Crystal & Space group & Case & experiment & Theory & V/N [Å3/atom] \\
\hline
In₅NSb₄ & R3m, No. 160 & - & - & PET-OMat-S (machine-learned potential) & 32.4 \\
fcc palladium & - & - & volume = 14.75 Å³/atom (diffraction) & DFT-LDA & 14.2 \\
AlGaYN₃ & P3m1, No. 156 & - & - & GGA-PBEsol & 10.7 \\
NaAs & F4̄3m, No. 216 & - & - & LAK & 35.2 \\
Mg₅S₂Se₂Te & I4mm, No. 107 & - & - & PET-MAD-S 1.6 (machine-learned potential) & 20.8 \\
wurtzite gallium phosphide & P6₃mc, No. 186 & -2.4% uniaxial strain along [0001] & unstrained GaP (F-43m): volume = 20.24 Å³/atom (diffraction) & BLYP+D3 & 21.1 \\
Cd₄SSe₂Te & Cm, No. 8 & -3% uniaxial strain along [010] & - & Stillinger-Weber (force field) & 28.0 \\
AuInSb₂ & P3m1, No. 156 & - & - & GGA-PBE & 33.5 \\
lead scandium niobate (Pb₂ScNbO₆) & P4/mmm, No. 123 & - & - & GGA-PBE & 13.9 \\
Ba-122 (Ba122) & - & - & volume = 20.43 Å³/atom (293 K, diffraction) & PET-MAD-S 1.6 (machine-learned potential) & 19.5 \\
Nb₄Zr₂C₃N₃ & P3m1, No. 156 & - & - & DFT-LDA & 11.1 \\
spinel cadmium aluminate & - & -1.6% uniaxial strain along [001] & - & DFT-LDA & 10.2 \\
Nb₃ZrC₂N₂ & P3m1, No. 156 & - & - & SevenNet-l3i5 (machine-learned potential) & 11.5 \\
ZnCdSe₂ & P3m1, No. 156 & -3% uniaxial strain along [1-100] & - & Stillinger-Weber (force field) & 24.7 \\
NbZrN₂ & P6̄m2, No. 187 & - & - & SevenNet-l3i5 (machine-learned potential) & 11.5 \\
NbTa₃C₄ & C2/m, No. 12 & -0.8% uniaxial strain along [010] & - & r2SCAN meta-GGA & 11.1 \\